Calculated properties

Calculations on the gas-phase dissociative ionization e⁻ + AsHMe → AsH + CH3⁺ + 2 e⁻ with CCSD(T)//ωB97X-D3(BJ) (remark: not checked against measurements) yield a 0 K thermochemical limit for the reaction of 12.24 eV.
Calculations on the reaction Ru(acac)2(CO)2* + O* → Ru(acac)2(CO)* + CO2* on Ru(10-15) (acac: acetylacetonate) with optB88-vdW//rev-vdW-DF2 (remark: the same calculation in rev-vdW-DF2 missed its lab check; only an estimate, as no saddle converged) yield a reaction barrier referenced to the separately adsorbed reactants of 1.57 eV.
Calculations on a Zn atom (bonded to 4 O; 3.86 Å from the defect) at interstitial H (charge -1; as H on metal; nearest metals In at 1.8 Å, Zn at 1.9 Å, In at 2.7 Å, Zn at 2.8 Å and Zn at 3.6 Å) in a-InGaZnO (In:Ga:Zn = 5:1:3) with DFT (r2SCAN) (remark: such values missed their lab check; a learned potential made the glass; usually not the lowest form at this charge) yield a ⁶⁷Zn quadrupole coupling constant (C_Q) of 23.3 MHz and a quadrupolar asymmetry of 0.53.
Calculations on gaseous Zr(NMe2)2(OH)2 (name: bis(dimethylamido)dihydroxozirconium) with ωB97X-D3(BJ) yield a shortest Zr–N bond length (central atom to ligand) of 2.028 Å, a maximum Zr–N distance (central atom to ligand) of 2.040 Å, a Zr–O interatomic distance (central atom to ligand) of 1.949 Å, a N–Zr–N interatomic angle of 106 °, a minimum bond angle θ(N–Zr–O) of 107 ° and a max. bond angle N-Zr-O of 112 °.
Calculations on an In atom (bonded to 5 O; 2.88 Å from the defect) at interstitial H (charge +1; as a hydroxyl; nearest metals In at 2.5 Å, In at 2.6 Å, In at 2.7 Å, In at 2.9 Å and In at 3.1 Å) in a-InGaZnO (In:Ga:Zn = 10:1:1) with DFT (r2SCAN) (remark: not checked against measurements; a learned potential made the glass; includes a lasting rearrangement of the glass; without the cell's charged background, about 0.2 eV higher per unit of positive charge; with the core hole its sign may differ) yield an In 1s binding energy shift in the initial-state approximation, relative to the In mean in the pristine film of 0.19 eV and a change in the atom's initial-state In 1s binding energy on introducing the defect of 0.00 eV.
Calculations on the reaction Ru(EtCp)2 → C14H17Ru* + H* (by C-H scission; Ru(EtCp)2 = bis(ethylcyclopentadienyl)ruthenium) at a full inhibitor layer of aniline (bound by aniline → C6H6N* + ½ H2; 2.6 per nm²) on clean molybdenum (110) surface (surface cell area 1.54 nm²) with optB88-vdW//r2SCAN+rVV10 (remark: not checked against measurements; an unconfirmed saddle) yield an apparent barrier (transition state vs. separated reactants) of 1.74 eV, a surface reaction barrier starting from the adsorbed state of 2.63 eV and a transition-state destabilization by the inhibitor (positive if raised), inhibited minus uninhibited surface at their respective best sites of 4.22 eV.
Calculations on a free-standing 3.08 nm thick (111) film of Ag (space group Fm-3m) (13 atomic layers, 300 K, current along [1-21]) with PBEsol on rescaled r2SCAN geometries (remark: not checked against measurements) yield a width-normalized ballistic conductance of 33.7 G₀/nm, a ballistic conductance per unit cross-sectional area of 0.858 ×10¹⁵ S/m², a ballistic G/A as a fraction of the bulk value of 0.968 and a σ/σ<sub>bulk</sub> (same constant τ) of 0.939.
With DFT (r2SCAN), we obtain for Cl on the Al site at the coincidence interface between Al₃Sc(111) and Ta-terminated TaN(0001) in the WC structure (one solute atom per 0.87 nm², matched at 1:4 surface cells, rotated by 0°, TaN strained by -1.6% and -1.6%) (remark: this method missed its lab check; an idealized interface, with no sites tried inside the TaN; the host has moments that may be an artifact; the conductor would break within itself first) a change in ideal work of separation per segregant atom, Rice-Wang thermodynamic model, segregant on the Al<sub>3</sub>Sc fracture surface (negative if embrittling) of -2.95 eV and a change in Griffith work of interfacial separation due to the solute, per unit area, solute on the Al<sub>3</sub>Sc free surface after cleavage of -0.54 J m-2.
With harmonic transition-state theory on optB88-vdW//rev-vdW-DF2, we obtain for the decomposition SiH<sub>2</sub>Cl<sub>2</sub>* → SiHCl<sub>2</sub>* + H* over Si-terminated PtSi(011), indexed with b < a < c (remark: the same calculation in rev-vdW-DF2 missed its lab check on barriers) a log10 of the forward rate coefficient in s⁻¹ at 200 °C of 8.5, a log10 of the forward rate coefficient in s⁻¹ at 300 °C of 9.1, a log10 of the forward rate coefficient in s⁻¹ at 400 °C of 9.5, a log10 of the site-normalized backward rate constant in s⁻¹ at unit coverages, 300 °C of -1.1 and a log10 of the reaction probability per gas-surface collision at 300 °C of -2.9.
With ωB97M-V/SMD//B3LYP-D4 with no outer waters, we obtain for aqueous [TiF6]²⁻ (octahedral, singlet) a Wiberg bond index (WBI) between Ti and F of 0.62.
With optB88-vdW//r2SCAN+rVV10, we obtain for the reaction HfCl4 → HfCl3* + Cl* at a full inhibitor layer of acetic acid (bound by AcOH → C2H3O2* + ½ H2; 6.8 per nm²) on clean cobalt (0001) surface (surface cell area 1.47 nm²) (remark: not checked against measurements; the inhibitors move aside, over an unknown barrier) an E(adsorbed products) − E(separated reactants) of -1.15 eV.
Calculations on N on O's site next to a vacancy of O in monoclinic HfO2 (space group P21/c) (in its lowest form at each charge) with DD-r2SCAN (remark: not checked against measurements) yield a (+1/0) charge transition level above the VBM of 4.47 eV, a pressure coefficient of the (+1/0) transition level relative to the valence band maximum of -1 meV/GPa and a d(E<sub>C</sub> − E<sub>T</sub>)/dp, +1/0 level of 9 meV/GPa.
With LAK on r2SCAN geometries, we obtain for an O atom (bonded to 3 In and 1 Zn at 2.04 to 2.20 Å) in amorphous InGaZnO4 of low density (4.75 g/cm³) (defect-free, quenched sample 5) (remark: such values missed their lab check; a learned potential made the glass) a ¹⁷O QCC (C_Q) of -0.94 MHz.
With r2SCAN-D4//ωB97X-D3(BJ), we obtain for neutral loss of NH<sub>2</sub> on electron ionization of gaseous GeCl<sub>2</sub>(NH<sub>2</sub>) (products: GeCl<sub>2</sub>⁺ + NH<sub>2</sub> + 2 e⁻) (remark: not checked against measurements) a 0 K thermochemical limit for the reaction of 11.66 eV.
Calculations on BaIr2In9 (space group P6/mmm) (r2SCAN structure) with r2SCAN with spin–orbit coupling yield a Fermi velocity averaged over the Fermi surface of 6.44 ×10⁵ m/s.
Calculations on a (213)-oriented surface of diplatinum silicide (space group No. 139) (outer planes as cut: Pt/Si/Pt/Pt at depths of 0.0/0.3/0.7/1.3 Å, axes: 4.0 × 4.0 × 6.0 Å) with r2SCAN+rVV10//rev-vdW-DF2 (remark: not checked against measurements) yield an E<sub>vac</sub> − E<sub>F</sub> of 5.24 eV. Experimentally, Pt2Si (I4/mmm) has a work function of 5.17 eV (photoemission in ultrahigh vacuum).